optPBE-vdW predicts that Ti3Te2 (#139) has a near-Fermi-level density of states (DOS, window half-width ≈ 0.2 eV) of 0.904 states/eV per atom, a Voigt–Reuss–Hill shear modulus of 27.01 GPa, a Young's modulus (Voigt–Reuss–Hill average) of 66.76 GPa, a second-order elastic constant C11 of 136.6 GPa, a second-order elastic constant C12 of 57.95 GPa and a second-order elastic constant C13 of 9.30 GPa.

DFT (r2SCAN) gives Sr2As2O2Se3 (#12) (remark: doubtful) a m_e* of 0.32 mₑ.

hybrid DFT (HSE06) predicts that RuPtO4 (#65) (under 6 GPa) has a theoretical energy gap of 0.00 eV.

DFT (LDA) gives alpha-VIr (#65) (under uniaxial strain of -1.5% in the [100] direction) (remark: doubtful: the average over energy may be far from the value at the Fermi level itself, and can even change the other way) a near-Fermi-level density of states (DOS, window half-width ≈ 0.2 eV) of 0.655 states/eV per atom.

DFT-PBEsol predicts that Zn2N (#58) (remark: without LO-TO splitting) has a top zone-centre optical mode of 395 cm-1.

PBEsol+DMFT gives β-W-type Nb3In a max. long-lived d moment (PM state) of 0.212 μ_B, a maximum instantaneous local moment of a d shell of 1.756 μ_B and an effective mass enhancement of 1.154.

hybrid DFT (HSE06) gives β-AgAlO2 (shear strain of +3.6% between the [001] and [010] directions) a theoretical energy gap of 2.38 eV. Experimentally, unstrained AgAlO2 (Pna21) has a band gap of 2.95 eV (powder).

Hartree-Fock predicts that LuNbS4 (#15) has a theoretical energy gap of 6.63 eV.

hybrid DFT (HSE06) gives Ti3Mo5 (#69) a theoretical energy gap of 0.00 eV.

DFT-PBEsol gives Sc2CS (#160) (+2% biaxial strain parallel to (0001), zero out-of-plane strain) (remark: doubtful: the gap is so narrow that the bands may be crossed or inverted) a theoretical energy gap of 0.06 eV.

hybrid DFT (HSE06) predicts that Pb2Zn3S2Se3 (R3m) has a theoretical energy gap of 1.31 eV.

r2SCAN+D3(BJ) predicts that YHfCu (#129) has a volume per atom of 21.8 Å3/atom.

LAK predicts that ScAl5N6 (#157) (remark: doubtful: it includes the strain energy of another functional's geometry) has a ΔE_f of -1.62 eV atom⁻¹.

MACE-MPA-0 (machine-learned potential) predicts that ordered LaHg0.75Zn0.25 (#123) (under 8 GPa) has a volume per atom of 25.7 Å3/atom.

SG4 predicts that BaGaGeF (#129) has a volume per atom of 21.3 Å3/atom.

PET-MAD-S 1.6 (machine-learned potential) gives hexagonal ZnTe (#186) (-2.4% biaxial strain parallel to (10-10)) a volume per atom of 27.7 Å3/atom. As measured, unstrained ZnTe (P63mc) has a volume of 27.59 Å³/atom (diffraction).